| compound | symmetry | lab value | theory | average volume per atom [A^3/atom] |
|---|---|---|---|---|
| Sc4Ag2In5 | P2/m | - | r2SCAN | 21.9 |
| KOH | Cmc2_1 | KOH (P21/c): volume = 14.04 Å³/atom (diffraction) | r2SCAN | 13.6 |
| Nb2VRu5B2 | P4/mbm | - | r2SCAN | 12.7 |
| MnCo3 | P4/mmm | - | r2SCAN | 11.5 |
| Mg3RhPd2 | P4/mmm | - | r2SCAN | 15.3 |
| VP | Pnma | VP (P63/mmc): volume = 13.62 Å³/atom (diffraction) | r2SCAN | 13.5 |
| ZrAu6Al2 | P-3m1 | - | r2SCAN | 17.8 |
| YPt2O4 | I41/a | - | r2SCAN | 12.0 |
| Ba3Ir4Sn4 | I-43m | - | r2SCAN | 25.5 |
| Ca2NiPdSn4 | Amm2 | - | r2SCAN | 22.5 |
| Ba2GaSn3 | Pmm2 | - | r2SCAN | 34.1 |
| Nb2Cu3Al | P63/mmc | - | r2SCAN | 14.1 |
| LaCu6Ga4 | P-6m2 | - | r2SCAN | 15.3 |
| FrICl6 | R-3m | - | r2SCAN+rVV10 | 31.8 |
| Sc3Pt4 | R-3 | - | r2SCAN | 17.4 |
| ScRh2Si2 | I4/mmm | - | r2SCAN | 15.4 |
| Sc4RhAg | F-43m | - | r2SCAN | 20.6 |
| Cs2PaCl6 | Fm-3m | - | r2SCAN+rVV10 | 32.6 |
| C16H14CuI2N2O5 | P-1 | - | r2SCAN+rVV10 | 11.1 |
| C5H13N3O5 | P2_1 | volume = 8.51 Å³/atom (293 K, diffraction) | r2SCAN+rVV10 | 8.2 |
| CeSi2 | I4_1/amd | - | r2SCAN | 20.3 |
| Sc3InGa2 | P4/mmm | - | r2SCAN | 19.8 |
| MgZn10Ga2 | Fmmm | - | r2SCAN | 15.6 |
| Y2NiN2 | I4/mmm | - | r2SCAN | 14.3 |